Simulation summary

Eu2Si (Pnma, No. 62); PBE; max. atomic moment 6.82 Bohr magnetons; magnetization 1.88 T; absolute spin polarisation at the Fermi level 98 %; magnetic energy difference ΔE = E_other − E_FM (lowest-energy other order) 28 meV per magnetic atom
Na2SiSe3 (Cmc21, No. 36); r2SCAN; G-modulus 9.5 GPa; Young's modulus 25 GPa
NiPS (P21, No. 4); r2SCAN; magnetic moment per atom 0.00 μB/atom
D022 Mn3Ge; r2SCAN; formation energy -0.16 eV per atom
La3N2Br3 (C2/m, No. 12); HSE06; magnetic moment per atom 0.00 μB/atom
PbMg2I6 (R-3); r²SCAN with spin-orbit coupling; spin splitting at the top of the valence band with the r2SCAN meta-GGA 0.000 meV; α_R (VBM, r2SCAN) 0.00 eV Å; CB-edge spin splitting Δ_c from r2SCAN 0.000 meV; Rashba parameter at the conduction band minimum (r2SCAN) 0.00 eV Å; valence-band-edge valley splitting calculated with r²SCAN 0.000 meV
CsLiHg2Br6 (C2/m); r²SCAN+rVV10; formation energy -1.07 eV per atom
V2H (P-3m1); r2SCAN; D_calc 5.89 g cm⁻³; E_compound − E_competing phases 182 meV atom⁻¹; cohesive energy (E_coh) 3.90 eV per atom; density of states at the Fermi level 1.04 per eV per atom
SrCa2Zn3Pb3 (P3m1); r2SCAN; incompressibility 38 GPa
BaMn2AsO6 (Cm, No. 8); r2SCAN; atomic volume 12.7 Å3/atom
NiMnAl2O6 (R-3, No. 148); r²SCAN+U (remark: the magnetic order is undecided); max. atomic moment 2.61 Bohr magnetons; magnetization 0.00 T; magnetic energy difference ΔE = E_other − E_FM (lowest-energy other order) -16 meV per magnetic atom
MnWO5 (P-1, No. 2); r²SCAN+U; max. atomic moment 2.52 Bohr magnetons; magnetization 0.00 T; magnetic energy difference ΔE = E_other − E_FM (lowest-energy other order) -9.2 meV per magnetic atom
EuPdSn (Pnma, No. 62); r2SCAN; formation energy -0.86 eV per atom
KAuF4 (Pm-3m); r2SCAN; atomic volume 23.4 Å3/atom; vs experiment: KAuF4 (I4/mcm): volume = 17.01 Å³/atom (diffraction)
Cs2AgCrS4 (I-4, No. 82); PBE; atomic volume 30.7 Å3/atom
KH2PO2 (C2/c); HSE06; calculated E_g (direct) 6.73 eV
lead metastannate (PbSnO3) (Pnma, No. 62); r2SCAN; D_calc 8.41 g cm⁻³; E_compound − E_competing phases 92 meV atom⁻¹; cohesive energy (E_coh) 4.47 eV per atom; vs experiment: PbSnO3 (phase not stated): density = 8.1 g/cm³
CuMnF4 (C2/m); r²SCAN+U; calculated E_g (direct) 1.72 eV
Ba2MnS3 (Pnma, No. 62); r²SCAN+rVV10; formation energy -2.05 eV per atom
nickel(II) pyrophosphate (Ni2P2O7) (C2/m, No. 12); HSE06; decrease in HSE06 E_g on switching to the FM configuration 0.30 eV; E_g (HSE06, FM) 4.97 eV
marcasite-type osmium diphosphide (Pnnm, No. 58); PBE; formation energy -0.54 eV per atom; vs experiment: formation enthalpy = -33 kcal/mol (298 K)
molybdenum(VI) oxide (MoO3) (P21/c, No. 14); the RPA on formation and cohesion (on PBEsol's orbitals); formation energy from exact exchange plus RPA correlation (EXX+RPA) -1.85 eV per atom; cohesive energy in the random-phase approximation 5.25 eV per atom; vs experiment: MoO3 (Pnma): formation enthalpy = -753.6 kJ/mol; MoO3 (orthorhombic, Pnma): cohesive energy = 2136 kJ/mol (atomization energy at 0 K)
Ba2BiO3I (P4/nmm, No. 129); r²SCAN+rVV10; calculated bandgap energy 1.37 eV
Be2VF6 (P-1, No. 2); r²SCAN+U; atomic volume 11.7 Å3/atom